Computed values

crystal; symmetry; theory; result; lab value
MgCuPtAl; F-43m; PBEsol; "elastic constant C44 84.04 GPa; Drude plasma energy (mean over directions) 7.880 eV; resistivity times mean free path, ρλ (mean over directions) 8.628 10⁻¹⁶ Ω m²; Poisson's ratio (Hill average) 0.351"; -
α-cristobalite silicon(IV) oxide; P4_12_12; PBEsol; "elastic constant C44 71.08 GPa; Poisson's ratio (Hill average) -0.231; longitudinal speed of sound in a polycrystal 5.486 km/s; transverse speed of sound in a polycrystal 4.228 km/s; elastic Debye temperature 546.2 K"; "C44 = 67.2 GPa (single crystal, Brillouin scattering), Poisson's ratio = -0.166 (α-cristobalite, 298 K, isotropic aggregate average from single-crystal elastic constants), Debye temperature = 475 K (cristobalite, low-temperature limit); SiO2 (amorphous): transverse speed of sound = 3700 m/s; SiO2 (quartz, P3121): longitudinal speed of sound = 6.06 km/s (isotropic polycrystalline average)"
Nb5Mo; P4/mmm; PET-MAD-S 1.6 (machine-learned potential); "elastic constant C44 12.33 GPa; Poisson's ratio (Hill average) 0.405; longitudinal speed of sound in a polycrystal 4.176 km/s; transverse speed of sound in a polycrystal 1.671 km/s; elastic Debye temperature 215.9 K"; -
Ba2TaS2Se2; I4/mmm; PET-OMat-S (machine-learned potential); "elastic constant C44 19.43 GPa; Poisson's ratio (Hill average) 0.283; longitudinal speed of sound in a polycrystal 4.088 km/s; transverse speed of sound in a polycrystal 2.249 km/s; elastic Debye temperature 246.7 K"; -
Cd4HgS3Te2; R3m; Stillinger-Weber (force field); "elastic constant C44 24.60 GPa; Poisson's ratio (Hill average) 0.290; longitudinal speed of sound in a polycrystal 3.812 km/s; transverse speed of sound in a polycrystal 2.075 km/s; elastic Debye temperature 226.3 K"; -
Co2WSi3; P-4m2; PBEsol; "elastic constant C44 99.02 GPa; Poisson's ratio (Hill average) 0.284; longitudinal speed of sound in a polycrystal 6.704 km/s; transverse speed of sound in a polycrystal 3.680 km/s; elastic Debye temperature 515.3 K"; -
Rb2SrCdCl6; Fm-3m; PBEsol+D3(BJ); "elastic constant C44 1.44 GPa; Poisson's ratio (Hill average) 0.399"; -
ZnIn2SnN4; I-4; MACE-MPA-0+D3(BJ) (machine-learned potential); "elastic constant C44 81.65 GPa; Poisson's ratio (Hill average) 0.326; longitudinal speed of sound in a polycrystal 5.643 km/s; transverse speed of sound in a polycrystal 2.868 km/s; elastic Debye temperature 391.1 K"; -
TiMoRu6; P4/mmm; PET-OMat-S (machine-learned potential); "elastic constant C44 146.7 GPa; Poisson's ratio (Hill average) 0.305; longitudinal speed of sound in a polycrystal 6.066 km/s; transverse speed of sound in a polycrystal 3.216 km/s; elastic Debye temperature 440.9 K"; -
BaSr2Sc4O9; R-3m; SevenNet-0 (machine-learned potential); "elastic constant C44 34.16 GPa; highest zone-centre vibration of the computed cell 716.2 cm⁻¹; Poisson's ratio (Hill average) 0.294; longitudinal speed of sound in a polycrystal 6.524 km/s; transverse speed of sound in a polycrystal 3.521 km/s; elastic Debye temperature 480.7 K"; -
GeSn2S5Se; P3m1; MACE-MPA-0+D3(BJ) (machine-learned potential); "elastic constant C44 7.96 GPa; Poisson's ratio (Hill average) 0.288"; -
Zn3S2Te; P3m1; Stillinger-Weber (force field); "elastic constant C44 27.15 GPa; Poisson's ratio (Hill average) 0.344; longitudinal speed of sound in a polycrystal 5.745 km/s; transverse speed of sound in a polycrystal 2.805 km/s; elastic Debye temperature 330.4 K"; -
HfAuIn; F-43m; WC; "elastic constant C44 68.51 GPa; Poisson's ratio (Hill average) 0.305; longitudinal speed of sound in a polycrystal 4.050 km/s; transverse speed of sound in a polycrystal 2.146 km/s; elastic Debye temperature 255.6 K"; -
Cd2GeSiAs4; I-4; PET-MAD-S 1.6 (machine-learned potential); "elastic constant C44 41.67 GPa; Poisson's ratio (Hill average) 0.284; longitudinal speed of sound in a polycrystal 4.443 km/s; transverse speed of sound in a polycrystal 2.439 km/s; elastic Debye temperature 278.3 K"; -
Na2AlGaS4; I-4; PBEsol; "elastic constant C44 21.84 GPa; shear modulus (Hill average) 11.42 GPa; Young's modulus (Hill average) 30.98 GPa; Poisson's ratio (Hill average) 0.356; longitudinal speed of sound in a polycrystal 4.507 km/s; transverse speed of sound in a polycrystal 2.131 km/s"; -
Ta2Ge3; I4/mmm; PET-OMat-S (machine-learned potential); "elastic constant C44 58.42 GPa; Poisson's ratio (Hill average) 0.302; longitudinal speed of sound in a polycrystal 4.469 km/s; transverse speed of sound in a polycrystal 2.379 km/s; elastic Debye temperature 309.3 K"; -
In3Al4As7; R3m; PET-OMat-S (machine-learned potential); "elastic constant C44 28.14 GPa; Poisson's ratio (Hill average) 0.268; Vickers hardness (empirical estimate) 4.760 GPa; longitudinal speed of sound in a polycrystal 4.728 km/s; transverse speed of sound in a polycrystal 2.660 km/s; elastic Debye temperature 297.4 K"; -
CsBaHgSb; F-43m; vdW-DF3-opt2; "elastic constant C44 15.96 GPa; Poisson's ratio (Hill average) 0.264; longitudinal speed of sound in a polycrystal 2.508 km/s; transverse speed of sound in a polycrystal 1.419 km/s; elastic Debye temperature 138.9 K"; -
Rb2PoCl6; Fm-3m; PBEsol+SOC; "elastic constant C44 7.08 GPa; Poisson's ratio (Hill average) 0.282; longitudinal speed of sound in a polycrystal 2.379 km/s; transverse speed of sound in a polycrystal 1.311 km/s; elastic Debye temperature 139.0 K"; -
VB3; R-3m; PET-MAD-S 1.6 (machine-learned potential); "elastic constant C44 193.5 GPa; Poisson's ratio (Hill average) 0.155; longitudinal speed of sound in a polycrystal 10.89 km/s; transverse speed of sound in a polycrystal 6.961 km/s; elastic Debye temperature 1118 K"; -
LaRhGa5; P4/mmm; PET-OMAD-S (machine-learned potential); "elastic constant C44 51.09 GPa; Poisson's ratio (Hill average) 0.262; longitudinal speed of sound in a polycrystal 4.481 km/s; transverse speed of sound in a polycrystal 2.545 km/s; elastic Debye temperature 317.3 K"; -
BiGaWO6; P312; PET-OMat-S (machine-learned potential); "elastic constant C44 63.29 GPa; Poisson's ratio (Hill average) 0.308; longitudinal speed of sound in a polycrystal 5.250 km/s; transverse speed of sound in a polycrystal 2.766 km/s; elastic Debye temperature 389.1 K"; -
Ga3AlP3Sb; R3m; GAM; "elastic constant C44 39.93 GPa; Poisson's ratio (Hill average) 0.220; Vickers hardness (empirical estimate) 6.913 GPa; longitudinal speed of sound in a polycrystal 5.610 km/s; transverse speed of sound in a polycrystal 3.363 km/s; elastic Debye temperature 388.9 K"; -
Ti2ZrAl6; P6/mmm; PET-OMat-S (machine-learned potential); "elastic constant C44 71.35 GPa; Poisson's ratio (Hill average) 0.261; longitudinal speed of sound in a polycrystal 6.783 km/s; transverse speed of sound in a polycrystal 3.858 km/s; elastic Debye temperature 497.7 K"; -
CaPt3Al2; P6/mmm; MACE-MPA-0 (machine-learned potential); "elastic constant C44 55.85 GPa; highest zone-centre vibration of the computed cell 345.6 cm⁻¹; Poisson's ratio (Hill average) 0.285; longitudinal speed of sound in a polycrystal 4.461 km/s; transverse speed of sound in a polycrystal 2.447 km/s; elastic Debye temperature 309.8 K"; -
K2PbSe2; P-3m1; PET-OMAD-S (machine-learned potential); "elastic constant C44 13.78 GPa; Poisson's ratio (Hill average) 0.328; longitudinal speed of sound in a polycrystal 2.850 km/s; transverse speed of sound in a polycrystal 1.442 km/s; elastic Debye temperature 151.5 K"; -
CsCaLaI6; P312; PET-MAD-S 1.6 (machine-learned potential); "elastic constant C44 4.11 GPa; Poisson's ratio (Hill average) 0.343; longitudinal speed of sound in a polycrystal 1.833 km/s; transverse speed of sound in a polycrystal 0.897 km/s; elastic Debye temperature 79.19 K"; -
SrPdP; P6_3/mmc; PET-OMAD-S (machine-learned potential); "elastic constant C44 32.23 GPa; Poisson's ratio (Hill average) 0.308; longitudinal speed of sound in a polycrystal 4.595 km/s; transverse speed of sound in a polycrystal 2.421 km/s; elastic Debye temperature 290.0 K"; -
La2Pd3Ge; R-3m; PET-OMat-S (machine-learned potential); "elastic constant C44 6.38 GPa; Poisson's ratio (Hill average) 0.423; longitudinal speed of sound in a polycrystal 3.522 km/s; transverse speed of sound in a polycrystal 1.284 km/s; elastic Debye temperature 158.7 K"; -
ScAsSe; I4/mmm; r2SCAN; "elastic constant C44 38.28 GPa; Poisson's ratio (Hill average) 0.259; longitudinal speed of sound in a polycrystal 5.318 km/s; transverse speed of sound in a polycrystal 3.032 km/s; elastic Debye temperature 371.7 K"; -
InGa5Sb6; R3; PET-OMAD-S (machine-learned potential); "elastic constant C44 20.99 GPa; Poisson's ratio (Hill average) 0.278; Vickers hardness (empirical estimate) 3.701 GPa; longitudinal speed of sound in a polycrystal 3.771 km/s; transverse speed of sound in a polycrystal 2.091 km/s; elastic Debye temperature 224.5 K"; -
Mo5NbRh2; P-4m2; PET-OMAD-S (machine-learned potential); "elastic constant C44 60.45 GPa; Poisson's ratio (Hill average) 0.345; longitudinal speed of sound in a polycrystal 5.836 km/s; transverse speed of sound in a polycrystal 2.841 km/s; elastic Debye temperature 383.5 K"; -